| compound | space group | case | method | remark | result | experiment |
|---|---|---|---|---|---|---|
| NiO | I4/m | - | vdW-DF2 | - | computed band gap 0.0 eV | NiO (phase not stated): band gap 4.0 eV (charge-transfer gap) |
| trigonal V₂AgTe₄ | P3m1, No. 156 | - | rev-vdW-DF2 | - | magnetic moment 0.1 μB/atom | - |
| monoclinic ordered LiSn₀.₅Ge₀.₅Se₂ | Cm, No. 8 | - | SCAN+rVV10 | doubtful | hole mass (harmonic mean over directions) 0.455 m_e | - |
| rhombohedral ScZr₂Rh₄Zn | R-3m, No. 166 | -3% equibiaxial strain in (11-20) | DFT (r2SCAN) | - | lattice constant c 21.52 Å; density 9.217 g/cm³; mean distance to the nearest neighbour 2.650 Å; shortest distance from Zn to its first shell of neighbours 2.688 Å; longest distance from Zn to its first shell of neighbours 3.150 Å; strain normal to the (11-20) plane 3.372 % | - |
| monoclinic K₂PbSnGeS₄ | Cm, No. 8 | - | DFT (r2SCAN) | doubtful | hole mass (harmonic mean over directions) 0.384 m_e | - |
| trigonal ordered LaAgZn₀.₅Cd₀.₅ | P-3m1, No. 164 | - | DFT (r2SCAN) | - | density 7.570 g/cm³; mean distance to the nearest neighbour 2.971 Å; lattice constant a 4.847 Å; lattice constant c 14.47 Å; mean distance from the Ag site to its 3 nearest neighbours 2.799 Å | - |
| Co2Pt5Ni3 | C2/m | - | DFT (r2SCAN) | doubtful: it includes the strain energy of another functional's geometry | formation energy -0.1 eV/atom | - |
| rhombohedral Mn₂Pd₄InSn | R-3m, No. 166 | ferromagnetic (0001) sheets with alternating magnetization | DFT-PBEsol | - | magnetic moment 0.0 μB/atom | - |
| rhombohedral SrCdSSe | R3m, No. 160 | - | DFT (r2SCAN) | - | electron effective mass 0.19 m_e | - |
| orthorhombic CrGeO₃ | Pmma, No. 51 | ferromagnetic order | PBEsol+SOC | - | density of states within about 0.2 eV of the Fermi level 0.315 states/eV per atom; largest spin moment on one atom 3.453 μB; largest orbital moment on one atom, in size 0.040 μB | - |
| rhombohedral Ta₆Al₇ | R-3m, No. 166 | - | EAM (force field) | without LO-TO splitting | highest zone-center phonon 415 cm-1 | - |
| hexagonal Fe₆BP₂ | P-62m, No. 189 | non-spin-polarized | r2SCAN-L | - | computed band gap 0.0 eV | - |
| tetragonal Rh₄NiPtAl₆ | P4/mmm, No. 123 | - | DFT-PBEsol | - | density of states within about 0.4 eV of the Fermi level 0.362 states/eV per atom | - |
| orthorhombic IrGe | Pnma, No. 62 | 12 GPa | DFT (LDA) | - | volume 14 Å³/atom | IrGe (Pnma) at ambient pressure: volume 15.37 Å³/atom (diffraction) |
| rhombohedral COSe | R3m, No. 160 | 2 GPa | HSE06+D3 | - | computed band gap 4.8 eV | - |
| tetragonal CrCo₂Ni₉ | P4/mmm, No. 123 | - | MACE-MPA-0 (machine-learned potential) | - | formation energy 0.0 eV/atom | - |
| tetragonal SrCrO₂ | P4/mmm, No. 123 | in the unit cell of SrCuO₂ | DFT (r2SCAN) | - | magnetic moment 1.0 μB/atom | - |
| monoclinic C₄H₅N₂O₃P | P2₁/c, No. 14 | 4 GPa | DFT (r2SCAN) | doubtful | hole mass (harmonic mean over directions) 2.480 m_e | - |
| monoclinic RhCu₄Al₅ | C2/m, No. 12 | +3% equibiaxial strain in (010) | HISS | - | density of states within about 0.2 eV of the Fermi level 0.223 states/eV per atom; energy relative to the unstrained cell 19.13 meV/atom; mean in-plane stress, positive in tension 6.578 GPa | - |
| monoclinic C₁₄H₁₂F₄I₂N₂ | P2₁/c, No. 14 | - | HSE06+D3 | doubtful: two programs disagree under rVV10 | hole mass (harmonic mean over directions) 3.025 m_e | - |
| rhombohedral Zr₂Ta₃Cr | R-3m, No. 166 | under uniaxial strain of +2.4% in the [1-100] direction | DFT-PBEsol | - | reflectance at 589 nm 61.80 %; refractive index at 589 nm 3.989; extinction coefficient at 589 nm 4.109; refractive index at 193 nm 1.372; extinction coefficient at 193 nm 2.685 | - |
| orthorhombic ordered Sr₀.₅Ca₁.₅IrAgN | Fmmm, No. 69 | - | vdW-DF2 | - | volume 21 Å³/atom | - |
| hexagonal Nb₂PtAl₃ | P6₃/mmc, No. 194 | in the unit cell of Nb₂NiAl₃ | hybrid DFT (HSE06) | - | computed band gap 0.0 eV | - |
| tetragonal Ba₂HfSe₄ | I4/mmm, No. 139 | - | DFT-PBEsol | - | volume 30 Å³/atom | - |